monoclinic Ba11Sb4Te5 (space group Cc) / r²SCAN+rVV10 / E_form -1.7 eV/atom
Zr3WReOsSi3 (space group Pm), (110) surface / r2SCAN / surface energy γ 2.7 J/m²
SrNd2Ga2O7 (space group Cc) / r2SCAN / E_form -2.9 eV/atom
tetragonal LiSr2TiN3 (space group P4/nmm) / HSE06 / theoretical min. direct gap 0.53 eV
hexagonal Mn2InN (space group P63/mmc), neutral In vacancy defect / PBEsol / net magnetic moment of the vacancy supercell relative to the pristine supercell 0.00 Bohr magnetons
tetragonal Ba4Zn2O (space group P4/nmm) / PBEsol / bulk modulus K 24 GPa
CsLaO2 (space group P63/mmc) / r²SCAN+rVV10 / mean atomic volume 21 Å3/atom
Lu2Ge2O7 (space group C2/m), (110) surface / r2SCAN / ionisation energy 7.1 eV
monoclinic ordered K0.5Na0.5NbTe2 (space group P21/m) / r²SCAN+rVV10 / E_form -0.8 eV/atom
NbS (space group I41md) / r2SCAN / mean atomic volume 16 Å3/atom; vs experiment: NbS (P-6m2): volume 15.55 Å³/atom (diffraction)
La2PtAs2 (space group P63/mmc) / r²SCAN+rVV10 / mean atomic volume 25 Å3/atom
ZrNb2O7 (space group C2/c) / r2SCAN / mean atomic volume 12 Å3/atom
monoclinic Cr2Ti2N5 (space group C2/m) / r2SCAN / net magnetization 0.0 μB per atom
cubic Zr6Pd16Zn7 (space group Fm-3m) / r2SCAN / E_form -0.7 eV/atom
monoclinic FeCoSi2(20-1) slab (space group P21) / r2SCAN / electron work function 4.9 eV
rhombohedral Mg8Si7PoF48 (space group R-3) / HSE06 / net magnetization 0.0 μB per atom
KGaTe2 (space group I4/mcm), (110) surface / r2SCAN (remark: may be polar) / surface energy γ 0.7 J/m²
MgFeSi2N4 (space group P21) / r2SCAN / ρ_calc 3.81 g/cc / energy above the convex hull of competing phases 45 meV atom⁻¹ / atomization energy per atom 5.40 eV/atom
hexagonal YOs3Be2Al6(11-21) slab (space group P6/mmm) / r2SCAN / surface energy γ 1.8 J/m²
trigonal SbTe5 (space group P-3m1) / r²SCAN+D4 / particle elongation (Gibbs–Wulff construction) 1 / fractional area of the dominant set of symmetry-equivalent faces on the Wulff polyhedron 51 %
monoclinic CuP15(010) slab (space group P21) / r2SCAN / surface energy γ 0.1 J/m²
monoclinic Hf12O23(10-1) slab (space group Cm) / r2SCAN / surface energy γ 1.1 J/m²
monoclinic Zr4W3Re5(010) slab (space group Pm) / r2SCAN / surface energy γ 3.1 J/m²
tetragonal Co3Ni4ZnGa4 (space group P4/mmm) / r2SCAN / mean atomic volume 12 Å3/atom
Mo3(P2O7)2 (space group P-1) / r²SCAN+U / mean atomic volume 13 Å3/atom
rhombohedral ordered Hf2IrPdSnSb0.5As0.5(10-14) slab (space group R3m) / r2SCAN (remark: may be polar) / surface energy γ 1.8 J/m²
rhombohedral MoBO3(10-17) slab (space group R-3c) / r²SCAN+U / surface energy γ 1.5 J/m²
Y2Pt4GaPb (space group P-3m1), (11-20) surface / PBEsol / electron work function 4.0 eV
orthorhombic CsVO3 (space group Pbcm) / r2SCAN / mean atomic volume 19 Å3/atom; vs experiment: volume 19.11 Å³/atom (diffraction)
tetragonal MnFe2Ni(110) slab (space group P4/mmm) / r2SCAN / surface energy γ 2.2 J/m²
LaNi2Ga (space group Pmma), (001) surface, no spin / r2SCAN / electron work function 3.1 eV
orthorhombic KSc3O5 (space group Cmcm) / r²SCAN+rVV10 / modulus of rigidity 72 GPa / elastic modulus 183 GPa